Simulation summary

G₀W₀@r2SCAN predicts that palladium(II) iodate [Pbca] (structure relaxed with r2SCAN+rVV10) has a theoretical bandgap of 2.78 eV. BEEF-vdW predicts that rock-salt LaTe [Fm-3m] has a stiffness matrix element C33 of 134 GPa, a stiffness matrix element C44 of 8.7 GPa and a stiffness matrix element C66 of 8.7 GPa. HSEsol gives CoNb2O6 [Pbcn] a lattice parameter along the a axis of 14.020 Å, a b-axis lattice constant of 5.673 Å and a length of lattice vector c of 4.993 Å. When it is measured, a = 14.148, b = 5.712, c = 5.045 Å (diffraction, on the paper's own axes). LAK predicts that cubic Laves phase lanthanum dialuminide [Fd-3m] has an isotropic modulus of rigidity of 50.1 GPa, an isotropic Young's modulus of 122 GPa, an effective isotropic Poisson ratio of 0.217, a stiffness matrix element C11 of 153 GPa, a stiffness matrix element C12 of 31.4 GPa and a stiffness matrix element C13 of 31.4 GPa. In the lab, it shows a C11 of 144 GPa. MS2 gives lacunar spinel GaV4Se8 [F-43m] a magnetic moment of 0.38 μB per atom. Experiment gives GaV4Se8 (rhombohedral lacunar spinel, R3m) a saturation moment per atom of 0.06462 μB (single crystal, in a saturating field, SQUID magnetometry). revPBE predicts that La5Si3 [I4/mcm] has a La spin magnetic moment m_s of 0.00 μB. MS2 gives cubic zinc monoselenide a mean atomic volume of 22.5 Å^3/atom. As measured, it has a volume of 22.55 Å³/atom (diffraction). hybrid DFT (HSE06) predicts that fcc iridium has an isotropic modulus of rigidity of 263 GPa, an isotropic Young's modulus of 646 GPa, an effective isotropic Poisson ratio of 0.230, a stiffness matrix element C11 of 678 GPa, a stiffness matrix element C12 of 260 GPa and a stiffness matrix element C13 of 260 GPa. Experimentally, Ir (Fm-3m) has a shear modulus of 209.7 GPa, a Young's modulus of 517 GPa (fcc, 293 K, static), a Poisson's ratio of 0.26 (fcc, 298 K, annealed), a C11 of 580 GPa (fcc, 298 K) and a C12 of 242 GPa (single crystal, 300 K). PBE0 gives ordered chalcopyrite zinc tin diphosphide a stiffness matrix element C33 of 115 GPa, a stiffness matrix element C44 of 56.5 GPa and a stiffness matrix element C66 of 55.8 GPa. revPBE+D3 predicts that cadmium thiochromite thiospinel (remark: D3 may have made this false) has an optical permittivity ε_opt of 10.0. When it is measured, the electronic permittivity is 7.84 (spinel, 79 K). PBE+D3 gives Mg48Si34O85(OH)62 [Pm] (remark: it relaxed far from the starting structure) a mean atomic volume of 10.0 Å^3/atom. revPBE predicts that hcp scandium [P6_3/mmc] has a mean atomic volume of 25.4 Å^3/atom. In experiments on Sc (P63/mmc), the volume is 24.97 Å³/atom (diffraction). HSEsol gives CsCl-type YRh a lattice parameter along the a axis of 3.377 Å. Measurements on it find a = 3.41 Å (CsCl type, 298 K). B3LYP gives sodium nitrite [Imm2] a theoretical direct band gap of 4.94 eV. Experiment gives NaNO2 (Imm2) an optical gap of 3.14 eV (293 K). revTPSS gives cubic gallium mononitride a ΔH_f of -0.47 eV/atom. Experimentally, GaN (P63mc) has a formation enthalpy of -130 kJ/mol (a quantity whose measured values have been debated). hybrid DFT (HSE06) predicts that indium monoiodide [Cmcm] has a lattice parameter along the a axis of 4.860 Å, a b-axis lattice constant of 12.977 Å and a length of lattice vector c of 4.899 Å. In the lab, it shows a = 4.75, b = 12.76, c = 4.91 Å (diffraction, on the paper's own axes). r2SCAN0 gives Mn3Ta2O8 [I4_1/a] a Mn spin magnetic moment m_s of 4.33 μB. DFT (r2SCAN) predicts that ferrous orthotitanate [Imma] has a ΔH_f of -2.15 eV/atom. Measurements on Fe2TiO4 (alloy, Fd-3m) find a formation enthalpy of -1491 kJ/mol (298.15 K, assessed from experimental phase-equilibrium data). DFT (PBE) gives beryllium telluride [F-43m] a stiffness matrix element C33 of 96.4 GPa, a stiffness matrix element C44 of 49.4 GPa and a stiffness matrix element C66 of 49.4 GPa. SCAN gives fluorite calcium difluoride a longitudinal sound velocity of 6.84 km s⁻¹, a shear sound velocity of 3.70 km s⁻¹ and a θ_D of 517 K. As measured, it has a longitudinal speed of sound of 6.66 km/s (fluorite, polycrystal), a transverse speed of sound of 3.659 km/s (fluorite, 298 K, Hill average of single-crystal constants, pulse ultrasonic) and a Debye temperature of 474 K (representative value). PBE0 predicts that perovskite potassium zinc trifluoride [Pm-3m] has a mean atomic volume of 13.5 Å^3/atom. When it is measured, the volume is 13.29 Å³/atom (diffraction). r2SCAN+U predicts that trinickel tellurate [R3] has a Ni spin magnetic moment m_s of 1.70 μB. Measurements on it find an ordered moment of 1.93 μB (for Ni, 1.5 K, neutron powder diffraction). BLYP predicts that Cs2In2(Te4O10)(TeO3)2 [P-1] has a mean atomic volume of 20.5 Å^3/atom. When Cs2In2(Te4O10)(TeO3)2 (P-1) is measured, the volume is 17.95 Å³/atom (298 K, diffraction). vdW-DF2 gives wurtzite AlN [P63mc] a bulk modulus B_0 of 181 GPa. Experiment gives AlN (P63mc) a bulk modulus of 205 GPa. vdW-DF2, Reuss's bound, as under hydrostatic pressure gives AgAuTe4 [P2/c] a bulk modulus B_0 of 23 GPa. In the lab, AgAuTe4 (P2/c) shows a bulk modulus of 41.1 GPa (low-pressure monoclinic P2/c, single crystal, 300 K, high-pressure XRD). DFT (r2SCAN) predicts that caesium silver antimony chloride double perovskite has a ΔH_f of -1.52 eV/atom. DFT-LDA gives rocksalt rubidium chloride [Fm-3m] a stiffness matrix element C33 of 53.6 GPa, a stiffness matrix element C44 of 4.8 GPa and a stiffness matrix element C66 of 4.8 GPa. Measurements on RbCl (Fm-3m) find a C44 of 4.7 GPa (single crystal, 300 K). PBE+D3 gives cerium monosilicide [Pnma] a ΔH_f of -0.65 eV/atom. optB86b-vdW predicts that PrFe4P12 [Im-3] has a mean atomic volume of 14.0 Å^3/atom. Measurements on it find a volume of 14.03 Å³/atom (diffraction). DFT (PBEsol) predicts that caesium silver indium chloride double perovskite [Fm-3m] has a lattice parameter along the a axis of 10.385 Å. Experiment gives Cs2AgInCl6 (Fm-3m) a = 10.481 Å (cubic double perovskite (elpasolite), powder XRD). DFT (PBE) predicts that wolframite-type MgWO4 [P2/c] (remark: the highest of several in any direction) has a LO(Γ) frequency of 885 1/cm. MS2 predicts that Th2S3 [Pnma] has a magnetic moment of 0.00 μB per atom.